Simulation summary

## Mg2ZnO3 (space group P-3m1), +0.5% biaxial strain in the (11-20) plane
optB88-vdW results
electron band mass: 0.30 m₀

## orthorhombic Hf2TiO6 (space group Immm), pressurized to 8 GPa
GGA-PBEsol results
lattice constant a: 3.493 Å
b: 4.916 Å
cell length c: 10.37 Å
theoretical density: 9.344 g/cc
mean distance to the closest neighbouring atom: 2.092 Å
minimum first-shell coordination distance d_min of Ti: 2.070 Å

## tetragonal GaBP2 (space group P-4m2), pressurized to 20 GPa
GGA-PBE results
calculated band gap E_g: 0.00 eV

## rhombohedral ZrSn3S8 (space group R-3m)
r²SCAN results
calculated smallest direct gap: 1.084 eV

## tetragonal AuGa2 (space group P4/mmm)
r²SCAN results
remark: doubtful: it includes the strain energy of another functional's geometry
ΔE_f: -0.07 eV/atom

## wurtzite BeO, +1.2% equibiaxial strain in (0001)
GW (G0W0@PBE) results
calculated smallest direct gap: 9.873 eV
experiment: unstrained BeO (wurtzite, P63mc): band gap 10.6 eV

## tetragonal ZnSe (space group P4/nmm), +1.5% equibiaxial strain in (001)
PET-MAD-S 1.6+D3(BJ) (machine-learned potential) results
remark: without LO-TO splitting
highest-frequency Γ mode without LO–TO splitting: 241 cm-1
experiment: unstrained ZnSe (zinc blende, F-43m): highest zone-centre phonon 205 cm⁻¹ (powder, 300 K, Raman scattering)

## KHgCl3 (space group Pm-3m)
GGA-PBE results
density of electronic states g(E) within roughly 0.2 eV on either side of the Fermi level: 0.089 states/eV per atom

## pyrite-type SnO2 (space group Pa-3), at 2 GPa
GGA-PBE results
remark: doubtful
hole effective mass (harmonic mean over directions): 2.667 m₀

## orthorhombic MnFe2Co2Ni7 (space group Amm2), -1.2% equibiaxial strain in (001)
GGA-PBEsol results
magnetization M: 1.29 μB/atom

## trigonal ScGe2SbTe5 (space group P3m1), -1% equibiaxial strain in (0001)
rev-vdW-DF2 results
strain energy: 1.574 meV atom⁻¹
average in-plane stress (σ_xx + σ_yy)/2 (tensile > 0): -0.848 GPa

## tetragonal Zr2NbN3 (space group I4/mmm), uniaxial [001] strain of +1.5%, laterally clamped
WC results
density of electronic states g(E) within roughly 0.2 eV on either side of the Fermi level: 0.406 states/eV per atom

## Mo4S3Se3Te2 (space group Pm)
PBE+D3(BJ) results
hole effective mass (harmonic mean over directions): 0.968 m₀

## Ba3ZrTi2O9 (space group Pmm2), +2.25% shear strain between [100] and [010]
GGA-PBE results
electron band mass: 0.76 m₀

## monoclinic Ti2ZrMoC4 (space group C2/m), +2.25% equibiaxial strain in (001)
GGA-PBEsol results
average volume per atom: 10.9 Å³ per atom

## orthorhombic BaSrZr2O6 (space group Amm2), +3% equibiaxial strain in (010)
GGA-PBEsol results
average volume per atom: 15.0 Å³ per atom

## trigonal ScInAl2N4 (space group P3m1), pressurized to 1.5 GPa
MACE-MPA-0+D3(BJ) (machine-learned potential) results
average volume per atom: 12.4 Å³ per atom

## tetragonal HfGeO4 (space group P-4m2)
GGA-PBE results
lattice constant a: 3.456 Å
cell length c: 5.493 Å
theoretical density: 7.975 g/cc
mean distance to the closest neighbouring atom: 1.955 Å
minimum first-shell coordination distance d_min of Ge: 1.928 Å
first-shell Ge bond distance (max.): 1.928 Å

## rhombohedral BiSbS3 (space group R3m), in the BiSbSe3 lattice
B3PW91 results
calculated smallest direct gap: 1.515 eV

## cubic PtSi (space group Pm-3m)
GGA-PBE results
remark: doubtful: it includes the strain energy of another functional's geometry
relative energy E_rel (reference: Pnma structure): 442.9 meV atom⁻¹

## tetragonal ZrO2 (space group P42/nmc), -1.2% equibiaxial strain in (110)
mBJ results
remark: doubtful
hole effective mass (harmonic mean over directions): 1.508 m₀

## monoclinic Cd5ZnS6 (space group Cm)
GGA-PBE results
electron band mass: 0.12 m₀

## triclinic K3Mn2F9 (space group P1)
r²SCAN results
largest on-site spin moment: 3.710 Bohr magnetons

## tetragonal CdIn2Se4 (space group I-42m), pressurized to 4.5 GPa
GGA-PBE results
volumetric change: -11.73 %